DFT results

When Ruddlesden–Popper Sr₃Ru₂O₇ (I4/mmm) is calculated with PW91, the net magnetic moment is 0.33 μB per atom. We ran vdW-DF on FeMnSSe (R3m) (+2.4% biaxial strain in the (10-10) plane) and found that its net magnetic moment is 1.25 μB per atom. When 1T-CrS₂ (+2.4% uniaxial strain along [1-100]) is calculated with rev-vdW-DF2, the net magnetic moment is 0.69 μB per atom. We ran PBE on CrTaO₄ (I4₁md) (+3% biaxial strain in the (001) plane, other dimensions held) and found that its net magnetic moment is 0.50 μB per atom. We ran PBE on Sr2MnCoO6 (Fm-3m) (-0.8% uniaxial strain along [110]) and found that its net magnetic moment is 0.57 μB per atom. When NaInV₂O₆ (C2/c) is calculated with r2SCAN, the net magnetic moment is 0.00 μB per atom. We ran AM05 on Sr₂RuBiO₆ (Fm3̄m) (remark: not the ground state) and found that its net magnetic moment is 0.30 μB per atom. When Mn2SeTe (P-6m2) (+0.5% biaxial strain in the (11-20) plane) is calculated with PBE, the net magnetic moment is 0.00 μB per atom. When SrCoOS (Pmmm) (at 2 GPa) is calculated with PBE, the net magnetic moment is 0.54 μB per atom. When Sr₂ZrMnO₆ (P4/mmm) is calculated with PBE (remark: not the ground state), the net magnetic moment is 0.30 μB per atom. When Gd₃Pt₈Sn₃ (Pnnm) is calculated with PBE+U, the net magnetic moment is 1.54 μB per atom. We ran PBEsol on L10 NiPt (spins alternating (110) planes) and found that its net magnetic moment is 0.00 μB per atom. Measurements on Ni0.5Pt0.5 (alloy, Fm-3m) find a saturation moment per atom of 0.22 μB (average moment per atom). When Li6MnO4 (P63mc) is calculated with PBEsol, the net magnetic moment is 0.45 μB per atom. We ran WC on VFe2Si (Fm-3m) (on the lattice of MnFe2Si) and found that its net magnetic moment is 0.19 μB per atom. When PdNi₂ (Immm) is calculated with PBE, the net magnetic moment is 0.58 μB per atom. When MnFe₂ (Cmmm) (+1% biaxial strain in the (001) plane) is calculated with LDA, the net magnetic moment is 1.67 μB per atom. We ran PBEsol on Eu2PtAu (Fm-3m) (+1.2% biaxial strain in the (001) plane) and found that its net magnetic moment is 3.46 μB per atom. When VPt₃S₈ (P2/m) is calculated with PBE+D3(BJ), the net magnetic moment is 0.10 μB per atom. When MoReSe₃Te (P3m1) (at 6 GPa) is calculated with r2SCAN+D3(BJ), the net magnetic moment is 0.15 μB per atom. We ran PBE+U on BaNi3Mn4O12 (R-3) and found that its net magnetic moment is 0.90 μB per atom. When Pd3Fe (Pm-3m) (on the lattice of Ni3Fe) is calculated with PBE, the net magnetic moment is 0.96 μB per atom. In experiments on unstrained Pd3Fe (Cu3Au type, Pm-3m), the saturation moment per atom is 1.1 μB (polycrystal, atomically ordered, extrapolated to 0 K, magnetisation). We ran LDA on Fe₂CoNi (P4/mmm) (-1.5% uniaxial strain along [100]) and found that its net magnetic moment is 1.65 μB per atom. When CoSO₄ (Cmcm) (spins alternating (001) planes) is calculated with PBEsol, the net magnetic moment is 0.00 μB per atom. We ran PBE+U on Sr₂GeMnO₆ (P3̄m1) (at 6 GPa) (remark: not the ground state) and found that its net magnetic moment is 0.30 μB per atom. When Fe₃PtNi₂ (C2/m) (+3% biaxial strain in the (001) plane) is calculated with PBE, the net magnetic moment is 1.64 μB per atom. When Mo₃ReS₅Se₃ (P3m1) (+1.6% biaxial strain in the (0001) plane) is calculated with optB88-vdW, the net magnetic moment is 0.02 μB per atom. When FeZnPBr (Pm) is calculated with PBE, the net magnetic moment is 0.00 μB per atom. When crednerite CuMnO₂ (+1.8% shear strain between [001] and [010]) is calculated with PBE (remark: not the ground state), the net magnetic moment is 1.00 μB per atom. When La3Mn4Ni9B2 (P6/mmm) is calculated with PBE, the net magnetic moment is 0.83 μB per atom. When LiMoPO₅ (Pnma) is calculated with LDA, the net magnetic moment is 0.20 μB per atom. We ran PBEsol on Heusler MnPt2Al (Fm-3m) (on the lattice of MnAu2Al) and found that its net magnetic moment is 1.06 μB per atom. When NaMn₂InTe₄ (I4̄2m) (+4.5% uniaxial strain along [110], other dimensions held) is calculated with r2SCAN, the net magnetic moment is 0.00 μB per atom.